First-principles data

crystal, space group, case, expt., theory, result
Cr2NH, P63/mmc, -, -, r2SCAN, volume 7.4 Å³ per atom
LiFe3N (lithium iron nitride), "P4/mmm, tetragonal", -, -, r2SCAN, volume 11.2 Å³ per atom
Li-Ga compound Li2Ga, "Cmcm, orthorhombic", -, -, PBE, net magnetic moment 0.00 μB per atom
Ta-Ir compound Ta3Ir, "Pm-3n, cubic", -, -, r2SCAN, volume 17.0 Å³ per atom
Nb-Mn-Ni compound NbMnNi2, "Fm-3m, cubic", -, -, r2SCAN, largest atomic moment 3.87 μB; magnetisation 1.15 T; size of the spin polarisation at Fermi level 42 %; lead of parallel spins over the best other order 4.8 meV per magnetic atom
Cs2Ta3I5Br4, "C2/m, monoclinic", -, -, HSE06, calculated least direct gap 1.77 eV; calculated band gap with spin-orbit coupling 1.65 eV
Ce2ScB4 (cerium scandium boride), "R-3m, rhombohedral", -, -, PBE, volume 13.9 Å³ per atom
Ruddlesden-Popper K3Zn2F7, -, -, volume = 14.60 Å³/atom (diffraction), PBE, volume 15.3 Å³ per atom
RaBaF4, R-3m, -, -, vdW-DF3-opt2, volume 20.6 Å³ per atom
defect chalcopyrite CdAl2Se4, -, -, -, PBE, formation energy -0.82 eV per atom
RbFeCl4 (rubidium iron chloride), "P2_1, monoclinic", -, -, r2SCAN+U+rVV10, net magnetic moment 0.00 μB per atom
MoNi, P4/mmm, -, -, r2SCAN, net magnetic moment 0.00 μB per atom
EuYbAs (europium ytterbium arsenide), "R3m, rhombohedral", -, -, r2SCAN, formation energy -1.01 eV per atom
MgAu2O4, I41, no spin, -, r2SCAN, volume 11.9 Å³ per atom
LiCrS2, I41/amd, -, LiCrS2 (P-3m1): volume = 15.57 Å³/atom (diffraction), r2SCAN+rVV10, volume 15.4 Å³ per atom
SrCaCu4O4, I-4m2, no spin, -, r2SCAN, bulk modulus 86 GPa
γ-Na2UF6, -, -, -, r2SCAN+U, largest atomic moment 1.67 μB; magnetisation 0.00 T; lead of parallel spins over the best other order -1 meV per magnetic atom
RbAu3Se2 (rubidium gold selenide), "P-3m1, trigonal", -, -, DD-r2SCANH with spin-orbit coupling, excess of the least direct gap over the band gap by DD-r2SCANH 0.47 eV
NaP2N3F2, "R3, rhombohedral", -, -, HSE06, volume 15.4 Å³ per atom
U5N4S, "P6_3/mmc, hexagonal", -, -, r2SCAN, volume 16.0 Å³ per atom
CrSi2 (chromium silicide), "Fddd, orthorhombic", -, "CrSi2 (C40, P6222): density = 4910 kg/m³", r2SCAN, density 5.18 g/cm³; energy above competing phases 63 meV/atom; cohesive energy 4.48 eV/atom
Pt3Cu6Zn9P2, Amm2, -, -, r2SCAN, net magnetic moment 0.00 μB per atom
Fe2Co5Ir, I4/mmm, -, -, r2SCAN, net magnetic moment 2.07 μB per atom
GaCrSe3 (gallium chromium selenide), "C2/m, monoclinic", -, GaCrSe3 (Pnma): volume = 23.41 Å³/atom (diffraction), PBE, volume 22.3 Å³ per atom